Computed values

compound  space group  system  lab value  functional  remark  result
alpha-germanium monosulfide  -  -  volume 20.48 Å³/atom (diffraction)  PET-OMAD-S (machine-learned potential)  -  V/N 20 Å³ per atom
MgZn3O4  Pmm2  +0.8% uniaxial strain along [100]  -  PBEsol  -  V/N 12 Å³ per atom
WNbTe4  -  sheet  -  PBE  -  work function φ 4.8 eV
niningerite (magnesium sulfide)  -  -  bulk modulus 78.9 GPa  rev-vdW-DF2  -  B0 77 GPa
W₃MoSe₆Te₂  #25  [010]–[001] shear strain: +5.4%  -  optB88-vdW  -  harmonic mean of the directional hole effective masses 0.981 m_0
AuCd  P63/mmc  -  -  PBE  without LO-TO splitting  highest optical phonon frequency at Γ 165 cm-1
MnZrO₃  #148  [1-100] axis strained uniaxially by -0.8%  -  PBEsol  -  mean transverse normal strain 0.309 %
MgZn5O6  P3m1  -0.8% biaxial strain in the (10-10) plane  -  rigid-ion Morse (force field)  -  V/N 12 Å³ per atom
LiF₂H  #166  -1% isotropic strain within the (0001) plane  -  GW (G₀W₀@PBE)  -  calculated band-gap energy 12.4 eV
TiSiO₄ (titanium orthosilicate)  #5  -1% isotropic strain within the (001) plane  -  PBEsol  doubtful  effective mass of electrons 4.92 m_0
Rb₂MnCu₃F₁₀  #2  -  -  PBE+U  -  formation energy per atom -2.4 eV atom⁻¹
NaMgP  #186  -  -  LDA  -  formation energy per atom -0.5 eV atom⁻¹
CuInF₄  #12  -1.6% isotropic strain within the (001) plane  -  PBEsol  without LO-TO splitting  highest optical phonon frequency at Γ 455 cm-1
PtGe3Se3Te  P4/mmm  -  -  PBEsol  -  ρ_calc 7.721 g/cm^3; mean nearest-neighbor separation 2.722 angstrom; a-axis lattice constant 5.542 angstrom; c-axis length 5.445 angstrom; average of the 6 shortest interatomic distances from the Pt site 2.755 angstrom
Ga₃AsSb₂  #44  under biaxial strain of +2.4% in the (001) plane, other dimensions fixed  -  MACE-MPA-0 (machine-learned potential)  -  strain energy 10.26 meV per atom; mean in-plane stress σ∥ (positive = tensile) 2.356 GPa
YLuO₃  #167  -  -  PBEsol  -  softest optical mode frequency at q = 0 (negative if unstable) -198.4 cm-1